First-principles data

At the r2SCAN0 level, Ca8N2Sb2TeSe (space group No. 38) shows a calculated Eg of 2.4 eV.
At the HSE06 level, Ag2Tl2S3Se (space group No. 5) shows a calculated Eg of 0.3 eV.
Measurements on unstrained ZnGeN2 (beta-NaFeO2-type orthorhombic, Pna21) find a band gap of 3.4 eV (powder, UV-vis diffuse reflectance). At the B3PW91 level, orthorhombic ZnGeN2 (+0.75% biaxial strain in the (001) plane) shows a calculated Eg of 3.5 eV.
At the r2SCAN level, RbKSe5 (space group Cm) shows a calculated Eg of 1.1 eV.
According to HSE06, InAl3SbAs3 (space group No. 156) (+3% biaxial strain in the (10-10) plane, other dimensions held) has a calculated Eg of 0.7 eV.
At the HSE06 level, AgAl5 (space group C2/m) shows a calculated Eg of 0.0 eV.
According to HSE06, CaAg2GeS4 (space group I222) has a calculated Eg of 1.3 eV.
According to HSEsol, NbAgCo4 (space group No. 216) (on the lattice of NbAgCu4) has a calculated Eg of 0.0 eV.
At the HSE06 level, IrPtAl2 (space group No. 225) shows a calculated Eg of 0.0 eV.
At the HISS level, TiP (space group No. 187) shows a calculated Eg of 0.0 eV.
According to PBEsol, Li2AgAsS4 (space group No. 121) (+1.5% biaxial strain in the (100) plane) has a calculated Eg of 1.3 eV.
According to GW (G0W0@HSE06), Ba2SrPbSe4 (space group P2/m) (+0.75% biaxial strain in the (001) plane) has a calculated Eg of 3.3 eV.